{"compound": "Ag₅CsTe₃", "space_group": "P4₂/mnm, No. 136", "method": "r2SCAN+rVV10", "lattice constant a [Å]": 14.619, "lattice constant c [Å]": 4.547, "experiment": "a = 14.672, c = 4.601 Å (diffraction)"}
{"compound": "AlTa₄C₃ MAX phase", "method": "PBE0", "lattice constant a [Å]": 3.120, "lattice constant c [Å]": 24.090, "experiment": "a = 3.1, c = 24.1 Å (α)"}
{"compound": "iridium disulfide (IrS₂)", "space_group": "Pnma, No. 62", "method": "PBEsol", "lattice constant a [Å]": 19.721, "experiment": "a = 19.791, b = 3.567, c = 5.624 Å (diffraction, on the paper's own axes)"}
{"compound": "LiN3", "space_group": "C2/m", "method": "PBE+D3", "lattice constant a [Å]": 5.552, "lattice constant b [Å]": 3.295, "lattice constant c [Å]": 4.925, "cell angle β [degrees]": 106.30, "experiment": "a = 5.627, b = 3.319, c = 4.979 Å (on the paper's own axes)"}
{"compound": "HgBaS₂", "space_group": "Pmc2₁, No. 26", "method": "r2SCANh", "lattice constant a [Å]": 4.242, "lattice constant b [Å]": 14.473, "lattice constant c [Å]": 7.393, "experiment": "a = 4.217, b = 14.409, c = 7.335 Å (296 K, diffraction, on the paper's own axes)"}
{"compound": "antifluorite beryllium carbide", "method": "r2SCANh", "lattice constant a [Å]": 4.314, "experiment": "a = 4.33 Å (diffraction)"}
{"compound": "ilmenite iron(II) titanate", "method": "HSE06", "lattice constant a [Å]": 5.077, "lattice constant c [Å]": 14.128, "experiment": "a = 5.082, c = 14.027 Å (ilmenite)"}
{"compound": "indium arsenide (InAs)", "method": "PBEsol", "lattice constant a [Å]": 6.087, "experiment": "a = 6.048 Å (zincblende, 298 K)"}
{"compound": "pyrite-type ruthenium dioxide", "method": "revPBE+D3", "lattice constant a [Å]": 4.853, "experiment": "a = 4.859 Å (time-of-flight neutron powder diffraction)"}
{"compound": "cobalt orthosilicate (Co₂SiO₄)", "space_group": "Pnma, No. 62", "method": "PBE0", "lattice constant a [Å]": 10.285, "lattice constant b [Å]": 6.009, "lattice constant c [Å]": 4.782, "experiment": "a = 10.286, b = 5.987, c = 4.779 Å (2 K, diffraction, on the paper's own axes)"}
{"compound": "hauerite (manganese disulfide)", "method": "revTPSS", "lattice constant a [Å]": 5.987, "experiment": "a = 6.089 Å (pyrite, 55 K, high-resolution synchrotron powder XRD)"}
{"compound": "ScGdS₃", "space_group": "Pnma, No. 62", "method": "rev-vdW-DF2", "lattice constant a [Å]": 7.054, "lattice constant b [Å]": 9.455, "lattice constant c [Å]": 6.362, "experiment": "a = 7.036, b = 9.457, c = 6.383 Å (diffraction, on the paper's own axes)"}
{"compound": "AlB2-type holmium diboride", "method": "revTPSS", "lattice constant a [Å]": 3.262, "lattice constant c [Å]": 3.802, "experiment": "a = 3.281 Å (AlB2 type)"}
{"compound": "PbHfO3", "space_group": "Pbam", "method": "r2SCAN+D4", "lattice constant a [Å]": 5.852, "lattice constant b [Å]": 11.714, "lattice constant c [Å]": 8.171, "experiment": "a = 5.858, b = 11.722, c = 8.225 Å (diffraction, on the paper's own axes)"}
{"compound": "type-I clathrate Au₃Ba₄Ge₂₀", "method": "revPBE", "lattice constant a [Å]": 11.053, "experiment": "a = 10.797 Å (clathrate type I, 298 K)"}
{"compound": "TiOBr", "space_group": "Pmmn", "method": "PBEsol", "lattice constant a [Å]": 3.341, "lattice constant b [Å]": 4.016, "lattice constant c [Å]": 8.162, "experiment": "a = 3.487, b = 3.787, c = 8.529 Å (diffraction, on the paper's own axes)"}